Computed values

formula & symmetry & system & method & remark & result & measured \\
\hline
USbAsO$_6$ & - & two-dimensional crystal, in-plane ε$_{xx}$ = ε$_{yy}$ = +1% & HISS & doubtful & electron affinity χ 2.7 eV & - \\
orthorhombic Au$_4$RbFr$_3$ & Pmmm & - & PET-MAD-S 1.6 (machine-learned potential) & without LO-TO splitting & highest Γ-point phonon frequency 74 cm⁻¹ & - \\
tetragonal Ga$_2$ZnGeN$_4$ & I-42m & - & LDA & - & calculated lowest direct bandgap 1.745 eV & Ga2ZnGeN4 (alloy, P63mc): band gap 3.02 eV \\
CdCu2O3 & Pmmn & - & r2SCAN & - & density of states N(E) averaged over approximately E$_F$ ± 0.4 eV 0.288 states/eV per atom & - \\
cubic Ba2BiTaO6 & Fm-3m & at 2.5 GPa & PBEsol & - & reciprocal of the direction-averaged inverse hole effective mass 0.350 mₑ & - \\
monoclinic CoMnSi & Cm & - & PBEsol & not the ground state; doubtful & mass per unit volume 7.412 g/cc; average nearest-neighbor distance 2.359 Å; unit cell dimension a 6.766 Å; lattice parameter b 3.904 Å; c lattice constant 4.816 Å; angle between the a and c axes of the conventional cell 90.28 deg & - \\
rhombohedral Zn$_3$HgS$_3$Te & R3m & (0001) biaxial strain, ε = +1.6% & PET-MAD-S 1.6 (machine-learned potential) & - & atomic volume 23 Å³/atom & - \\
tetragonal NpAsTe & P4/nmm & under uniaxial strain of +2% in the [001] direction & LDA & - & magnetic moment per atom 1.2 Bohr magnetons per atom & - \\
tetragonal GaZr$_4$Si & I422 & at p = 3 GPa & r2SCAN+SOC & - & atomic volume 19 Å³/atom & - \\
orthorhombic Ti$_2$Cl$_3$Br$_3$ & Amm2 & (010) biaxial strain, ε = +1.5% & r2SCAN+D3(BJ) & - & optical absorption threshold at 10 per micron 1.226 eV; 589 nm reflectivity 12.30 %; refractive index at 589 nm 2.047; extinction coefficient k at 589 nm 0.230; refractive index at 193 nm 1.568; extinction coefficient k at 193 nm 1.033 & - \\
rhombohedral MoZr$_3$Se$_6$ & R-3 & - & PBEsol+DMFT & - & largest screened d-shell local moment in the paramagnetic phase 1.456 μB; maximum instantaneous local moment of a d shell 2.139 μB & - \\
tetragonal AlGa$_4$Ir & I4/mcm & -3.6% biaxial (001) strain at constant perpendicular cell length & HSE06 & - & density of states N(E) averaged over approximately E$_F$ ± 0.4 eV 0.303 states/eV per atom; E$_{strain}$ 34.00 meV per atom; mean in-plane normal stress in the tension-positive convention -9.769 GPa & - \\
HfZr3Ni2Ge2Si2 & Cm & -3% biaxial strain in the (010) plane & BEEF-vdW & doubtful: the average over energy may be far from the value at the Fermi level itself, and can even change the other way & density of states N(E) averaged over approximately E$_F$ ± 0.2 eV 0.510 states/eV per atom & - \\
rhombohedral Mn$_6$Te$_5$S & R3 & under uniaxial strain of +1.6% in the [11-20] direction & HSE06 & - & atomic volume 24 Å³/atom & - \\
trigonal Mn$_2$HfCa$_3$O$_9$ & P-3m1 & - & PBEsol+SOC & - & magnetic moment per atom 0.0 Bohr magnetons per atom & - \\
orthorhombic Ni$_3$Co$_5$ & Cmmm & - & r2SCAN & - & density of states N(E) averaged over approximately E$_F$ ± 0.2 eV 0.852 states/eV per atom; spin polarisation of the electronic states near the Fermi level -70.06 %; maximum site-projected spin moment 1.930 μB & - \\